First-principles data

When Fe2O3 (R-3c) is measured, the volume is 10.09 Å³/atom (diffraction).
Q: What does HSE06+D3 give for the iron oxide Fe2O3 [C2/m]?
A: The V/N is 10.8 Å3/atom.

Task: estimate the r2SCAN+rVV10 result for NaBa2AsTe [P4/nmm].
Answer: calculated density 4.72 g/cm^3 and atomisation energy per atom 3.67 eV per atom

Experiment gives Ti2O3 (α-Al2O3 type, R-3c) a shear modulus of 94.51 GPa (296 K, Hill average of single-crystal constants, ultrasonic pulse).
Task: estimate the GGA-PBE result for the titanium oxide Ti2O3 [P-4m2].
Answer: elastic shear modulus 125 GPa and Young's modulus 321 GPa

Q: What does HSE give for the calcium manganese oxide CaMnO2 [I4_1/amd]?
A: The formation energy is -2.43 eV per atom.

Task: estimate the HSE06+D3 result for ClGaO3Pb2 [R32].
Answer: calculated E_g 3.37 eV

Task: estimate the r2SCAN+rVV10 result for F6RbSbTl2 [Fm-3m].
Answer: calculated density 5.68 g/cm^3, energy above the convex hull of competing phases 203 meV per atom and atomisation energy per atom 3.60 eV per atom

Q: What does r²SCAN give for LuMgRh4Sn2 intermetallic [R-3m]?
A: The max. atomic moment is 0.20 Bohr magnetons, the spontaneous magnetization is 0.07 T, the abs(P(E_F)) is 35 % and the FM stabilisation energy against the most favourable competing order is 4 meV per magnetic atom.

Q: What does r2SCAN+U give for ClFe2O4P [Fddd]?
A: The calculated density is 3.74 g/cm^3.

Task: estimate the r²SCAN result for the magnesium copper arsenide MgCuAs [F-43m].
Answer: calculated density 5.35 g/cm^3, energy above the convex hull of competing phases 52 meV per atom, atomisation energy per atom 3.22 eV per atom and N(E_F) 0.02 per eV per atom

Q: What does r²SCAN give for Th3Ir2AgGa3 intermetallic [P-62m]?
A: The total magnetic moment per atom is 0.00 Bohr magnetons per atom.

Q: What does GGA-PBE give for Cs4SiSe4 [I-42m]?
A: The calculated direct band gap is 2.05 eV.

Task: estimate the r2SCAN+rVV10 result for N2OSi2 [C2/c].
Answer: total magnetic moment per atom 0.00 Bohr magnetons per atom

Q: What does r²SCAN give for the sodium barium aluminum telluride NaBaAlTe3 [Cmcm] (spin-paired calculation)?
A: The V/N is 34.3 Å3/atom.

Task: estimate the r²SCAN result for ThMn2Al2 intermetallic [I4/mmm].
Answer: calculated density 6.74 g/cm^3, atomisation energy per atom 4.17 eV per atom and N(E_F) 0.51 per eV per atom

Task: estimate the r2SCAN+U result for Cl4I2MnRe [C2].
Answer: calculated direct band gap 1.74 eV

As measured, KTlO (C2/m) has a volume of 23.41 Å³/atom (diffraction).
Q: What does rev-vdW-DF2 give for KTlO [C2/m]?
A: The V/N is 23.4 Å3/atom.